Calculated properties

[DFT (PBEsol)] ordered Mg0.75Cd0.25S (R3m), neutral V_Cd, under -1.5% of biaxial strain in the (111) plane, 32-atom cell: average outward displacement of the defect's nearest neighbors = -0.076 angstrom, maximum host-atom displacement Δr_max = 0.088 angstrom
[PBE0@PBE] gallium antimonide, (110) face, 8.6 Å film: valence band maximum below the vacuum level = 5.14 eV [observed: ionisation energy 4.91 eV ((110) face)]
[PBE+D3(BJ)] Mo1 S2 Se2 Ta1 (Pm), 2D form, 1 layer: density of states within about 0.2 eV of the Fermi energy = 0.609 states/eV per atom
[SevenNet-l3i5+D3(BJ) (machine-learned potential)] yttrium oxyiodide (P4/nmm): volume = 23.4 Å^3/atom
[PBE+D3(BJ)] Bi1 Sb1 Se1 Te2 (C2/m), 2D form, 2 layers: energy of cleavage = 0.46 J m-2
[DFT (PBEsol)] indium arsenide, (110) slab, about 9 Å thick, with N for the outermost As: electron affinity (EA) = 4.69 eV
[DFT (PBEsol)] CuPt-ordered GaAs0.5Sb0.5 (remark: doubtful): density of states within about 0.2 eV of the Fermi energy = 0.027 states/eV per atom
[DFT (PBE)] lithium bismuthate (R-3c), (11-20) face, 5.5 Å film: E_surf = 0.89 J m-2
[DFT (PBEsol)] Zn2SSe (Cm), neutral S vacancy (site 1 of 3), 36-atom cell, from the pure elements: formation energy = 3.63 eV
[PW91] Nb1 O4 Ti1 (Cm) (remark: doubtful: it includes the strain energy of another functional's geometry): E_form = -2.88 eV per atom
[DFT (PBE)] HfSe2 (P21/c), (001) surface, 6.5 Å film: valence band maximum below the vacuum level = 6.05 eV
[MACE-MPA-0 (machine-learned potential)] B4 N3 P1 (Cm): volume = 7.5 Å^3/atom